C4HCl2NO2 (P21/c): theory against experiment

Volume: calculated: r²SCAN+rVV10 13.92 Å³/atom | experiment: 14.92 Å³/atom (298 K, diffraction)